With BLYP, we obtain for Si4TiV (Amm2) (remark: doubtful: it includes the strain energy of another functional's geometry) an energy of formation of -0.10 eV/atom. With DFT (PBE), we obtain for NTa2 (P-31m) an energy of formation of -0.91 eV/atom. As measured, it has a formation enthalpy of -270.7 kJ/mol (298.15 K, combustion bomb calorimetry). With r2SCAN meta-GGA, we obtain for Co3LaNi2 (Cmmm) (remark: doubtful: it includes the strain energy of another functional's geometry) an energy of formation of -0.06 eV/atom. Calculations on Ti2TaRu3 (Cmmm) with MS2 (remark: doubtful: it includes the strain energy of another functional's geometry) yield an energy of formation of -0.66 eV/atom. With DFT (PBE), we obtain for MnNb (Cmmm) an energy of formation of 0.08 eV/atom. Calculations on Nb2AlC MAX phase (P63/mmc) with DFT (PBEsol) yield an energy of formation of -0.60 eV/atom. Calculations on a sheet of NiClBr (R3m) (1 layer) with DFT-LDA yield an energy of formation of -0.67 eV/atom. With optB88-vdW, we obtain for NbSSe3W (P3m1) an energy of formation of -0.80 eV/atom. With BLYP, we obtain for AgW3 (Pm-3m) (remark: doubtful: it includes the strain energy of another functional's geometry) an energy of formation of 0.61 eV/atom. Calculations on Bi2Sb2S3Te3 (Cm) with PBE+D3(BJ) yield an energy of formation of -0.25 eV/atom. Calculations on ScIn2AlN4 (Cm) with r2SCAN+SOC (remark: doubtful: it includes the strain energy of another functional's geometry) yield an energy of formation of -0.87 eV/atom. Calculations on PbFCl (P63/mmc) with DFT-LDA (remark: doubtful: it includes the strain energy of another functional's geometry) yield an energy of formation of -2.02 eV/atom. When PbFCl (tetragonal, P4/nmm) is measured, the formation enthalpy is -534 kJ/mol. With DFT (PBE), we obtain for NbNO (I41md) an energy of formation of -1.71 eV/atom. With DFT-LDA, we obtain for Bi3Mg2O12Sb (Cmm2) (remark: doubtful: it includes the strain energy of another functional's geometry) an energy of formation of -1.76 eV/atom. With rSCAN, we obtain for In2Te4Zn (I-42m) (remark: doubtful: it includes the strain energy of another functional's geometry) an energy of formation of -0.50 eV/atom. With LAK, we obtain for BaNbS3 (P63/mmc) (remark: doubtful: it includes the strain energy of another functional's geometry) an energy of formation of -1.76 eV/atom.